Ra₂AsPH₂ (Pm, no. 6) by HSE06 => calculated energy gap 1.62 eV
Au₂NiIn intermetallic (I4/mmm, no. 139), at the lattice parameters of Au₂AgIn by optB88-vdW => calculated energy gap 0.00 eV
KBrCl₂ (P6₃/mmc, no. 194) by HSE06 => calculated energy gap 3.70 eV
rutile tin(IV) oxide (P4₂/mnm, no. 136), uniaxial ε_[110] = +1.6%, ε_⊥ = 0 by HISS => calculated energy gap 4.21 eV; vs experiment: unstrained SnO2 (P42/mnm): band gap = 3.6 eV (300 K, optical)
scheelite-type zirconium orthogermanate by HISS => calculated energy gap 6.77 eV
AlGa₄PAs₄ (R3m, no. 160), under 2 GPa by HSE06 => calculated energy gap 1.88 eV
Br3F (Cmc21), at 6 GPa by HSE06+D3 => calculated energy gap 2.31 eV
TlHSnF₆ (P1, no. 1) by HSE06 => calculated energy gap 5.27 eV
CsRbSn2O3 (C2) by LDA => calculated energy gap 1.38 eV
Ga2Al3Sb5 (R3m), at 4 GPa by DSH => calculated energy gap 1.52 eV
calcium zinc phosphide (CaZnP) (C2/m, no. 12) by HSE06 => calculated energy gap 1.25 eV
HfPt₂Se₅Te (Cm, no. 8) by LDA => calculated energy gap 0.38 eV
Mg₅SSeTe₃ (R3m, no. 160), uniaxial ε_[0001] = +1.6%, ε_⊥ = 0 by GW (G₀W₀@PBEsol) => calculated energy gap 2.71 eV
SiO2 (I41/amd) by HSE06 => calculated energy gap 8.36 eV; vs experiment: SiO2 (quartz, P3121): band gap = 9.0 eV (approximate)
PtCu2Zn3 (P4/mmm), on the lattice of PtAu2Zn3 by LDA => calculated energy gap 0.00 eV
tin lead silicide (Sn₂PbSi) (I4̄2d, no. 122), uniaxially strained by +1% along [110] by AM05 => calculated energy gap 0.00 eV